| compound | space group | case | experiment | theory | enthalpy of formation [eV per atom] |
|---|---|---|---|---|---|
| PrPt2 | Fd-3m | on the r2SCAN structure | - | RPA | -1.06 |
| LaNi12B6 | Cmc21, No. 36 | - | - | rev-vdW-DF2 | -0.41 |
| Tl2Cu2SnS4 | Ibam, No. 72 | - | - | DFT-PBE | -0.32 |
| InPS4 | I-4, No. 82 | - | - | revTPSS | -0.38 |
| monoclinic neodymium phosphate | - | - | formation enthalpy = -3.394 eV/atom (monazite, powder, 298.15 K, high temperature drop solution calorimetry) | hybrid DFT (HSE06) | -3.14 |
| vulcanite copper monotelluride | - | - | formation enthalpy = -6 kcal/mol (298 K) | PBE0 | -0.14 |
| alpha-niobium dioxide | I41/a, No. 88 | - | formation enthalpy = -795.7 kJ/mol (298 K) | MS2 | -2.62 |
| 1T-titanium diselenide | - | - | - | rVV10 | -1.08 |
| K2Au2SnS4 | P-1, No. 2 | - | - | r2SCAN+rVV10, corrected for spin-orbit coupling | -0.77 |
| kieserite-type FeSO4·H2O | - | - | formation enthalpy = -1243 kJ/mol for FeH2SO5, or -1.432 eV/atom (298.15 K, compiled experimental value) | BLYP | -1.12 |
| Fe2B2O5 (iron pyroborate) | P-1, No. 2 | - | - | DFT-PBEsol | -1.72 |
| ErPO4 | I41/amd | - | formation enthalpy = -1985 kJ/mol (powder, 298 K, oxide-melt drop solution calorimetry) | r2SCAN+D3 | -3.37 |